DFT results

[MACE-MPA-0 (machine-learned potential)] BaSnZr2O6 (space group I-42m, tetragonal): lowest ω_opt(Γ) (< 0 if imaginary) = -103.5 cm^-1
[MACE-MPA-0+D3(BJ) (machine-learned potential)] SiS2-type BeBr2: lowest ω_opt(Γ) (< 0 if imaginary) = 51.39 cm^-1
[PET-MAD-S 1.6+D3(BJ) (machine-learned potential)] HfZr3O8 (space group Pmm2), -0.8% biaxial strain in the (100) plane: lowest ω_opt(Γ) (< 0 if imaginary) = 70.70 cm^-1
[PBE+D3(BJ)] LiInO2 (space group P4/nmm, tetragonal), +1.5% (001) biaxial strain, out-of-plane dimension fixed: lowest ω_opt(Γ) (< 0 if imaginary) = 42.72 cm^-1
[MACE-MPA-0 (machine-learned potential)] SrLaFe2O6 (space group P4/mmm, tetragonal): lowest ω_opt(Γ) (< 0 if imaginary) = 68.90 cm^-1
[PBE] Li2CdGe (space group Fm-3m, cubic): lowest ω_opt(Γ) (< 0 if imaginary) = 108.3 cm^-1
[PET-OMAD-S (machine-learned potential)] ZrTiSi2 (space group P-6m2, hexagonal): lowest ω_opt(Γ) (< 0 if imaginary) = 208.6 cm^-1
[PBE+D3(BJ)] ZrSSe (space group P3m1, trigonal), uniaxially strained by +1.2% along [11-20]: lowest ω_opt(Γ) (< 0 if imaginary) = 114.4 cm^-1
[PBEsol] InGaAs2 (space group P3m1, trigonal): lowest ω_opt(Γ) (< 0 if imaginary) = 42.96 cm^-1
[GFN1-xTB (tight binding)] GeSi3 (space group P-4m2, tetragonal), -3% (001) biaxial strain: lowest ω_opt(Γ) (< 0 if imaginary) = 95.14 cm^-1
[PET-OMat-S (machine-learned potential)] Co3Pd3In2Bi2 (space group Pmm2, orthorhombic): lowest ω_opt(Γ) (< 0 if imaginary) = 27.42 cm^-1
[PBE] ZnCd3Te4 (space group P-43m), -3.6% uniaxial strain along [110], other dimensions held: lowest ω_opt(Γ) (< 0 if imaginary) = -56.77 cm^-1
[MACE-MPA-0 (machine-learned potential)] GaAlBN3 (space group P3m1, trigonal): lowest ω_opt(Γ) (< 0 if imaginary) = 139.1 cm^-1
[PET-OMat-S+D3(BJ) (machine-learned potential)] ZnSiN2 (space group R3m): lowest ω_opt(Γ) (< 0 if imaginary) = 171.6 cm^-1
[PET-OMat-S+D3(BJ) (machine-learned potential)] TaNbSb2O10 (space group Pm): lowest ω_opt(Γ) (< 0 if imaginary) = -33.83 cm^-1
[PBE+D3(BJ)] 2H-SnS2, [1-100] axis strained by -3.6%, remaining dimensions unchanged: lowest ω_opt(Γ) (< 0 if imaginary) = 200.7 cm^-1, mean electronic dielectric constant ε_∞ = 8.223 [experimental value: unstrained SnS2 (P-3m1): electronic permittivity 7.6 (in the basal plane)]
[r2SCAN] Si2N2O (space group Cmc21, orthorhombic): lowest ω_opt(Γ) (< 0 if imaginary) = 184.7 cm^-1
[PBEsol] Th2Ag (space group I4/mcm): lowest ω_opt(Γ) (< 0 if imaginary) = 58.93 cm^-1
[vdW-DF-cx] Cd2SSe (space group P-4m2, tetragonal), +3% (001) biaxial strain: lowest ω_opt(Γ) (< 0 if imaginary) = 48.32 cm^-1
[PBEsol] CaI2 (space group Pnnm, orthorhombic), uniaxially strained by -0.8% along [010]: lowest ω_opt(Γ) (< 0 if imaginary) = 32.93 cm^-1, mean electronic dielectric constant ε_∞ = 3.993, long-wavelength index of refraction (isotropic average) = 1.998 [experimental value: unstrained CaI2 (P-3m1): refractive index 1.8 (at 410 nm)]
[MACE-MPA-0+D3(BJ) (machine-learned potential)] Y3Sc4N7 (space group R-3m, rhombohedral), R-3m chemical order, 43% hetero-pairs: lowest ω_opt(Γ) (< 0 if imaginary) = 84.52 cm^-1
[PBEsol] Sc3InN4 (space group P4/mmm, tetragonal), uniaxially strained by +2% along [100]: lowest ω_opt(Γ) (< 0 if imaginary) = 116.3 cm^-1
[EAM (force field)] NiTa2 (space group Fm-3m, cubic): lowest ω_opt(Γ) (< 0 if imaginary) = 132.8 cm^-1
[PW91] Al4PAs3 (space group Cm): lowest ω_opt(Γ) (< 0 if imaginary) = 78.82 cm^-1
[r2SCAN+rVV10] 1T-NbSe2, -3% (0001) biaxial strain: lowest ω_opt(Γ) (< 0 if imaginary) = 153.6 cm^-1
[LDA] LiPbGe (space group P63/mmc, hexagonal): lowest ω_opt(Γ) (< 0 if imaginary) = 17.95 cm^-1
[PBEsol] fluorite-type MgF2 (space group Fm-3m): lowest ω_opt(Γ) (< 0 if imaginary) = 252.8 cm^-1, mean electronic dielectric constant ε_∞ = 2.164, long-wavelength index of refraction (isotropic average) = 1.471, optical birefringence (extraordinary minus ordinary) = 0.000 [experimental value: MgF2 (P42/mnm): refractive index 1.39 (at 500 nm, wavelength approximate), size of the birefringence 0.012 (single crystal, at 589.3 nm); MgF2 (rutile, P42/mnm): electronic permittivity 1.91]
[PBEsol] cubic KTaO3, uniaxially strained by +1.5% along [110]: lowest ω_opt(Γ) (< 0 if imaginary) = -37.42 cm^-1, mean electronic dielectric constant ε_∞ = 5.573, long-wavelength index of refraction (isotropic average) = 2.361 [experimental value: unstrained KTaO3 (Pm-3m): electronic permittivity 4.592; unstrained KTaO3 (cubic, Pm-3m): refractive index 2.24 (single crystal, at 623 nm)]
[r2SCAN+rVV10] CrBr2 (space group C2/m), at 6 GPa (remark: not the ground state): lowest ω_opt(Γ) (< 0 if imaginary) = 97.35 cm^-1
[GFN1-xTB (tight binding)] Ge5Si3 (space group P3m1, trigonal), +1.5% (0001) biaxial strain: lowest ω_opt(Γ) (< 0 if imaginary) = 48.16 cm^-1
[PBEsol] Li6NBr3 (space group Fm-3m, cubic), pressure: 4 GPa: lowest ω_opt(Γ) (< 0 if imaginary) = -194.8 cm^-1
[PBEsol] MoSi2-type Hf2Cu (space group I4/mmm), +1.6% biaxial strain in the (001) plane, other dimensions held: lowest ω_opt(Γ) (< 0 if imaginary) = 121.5 cm^-1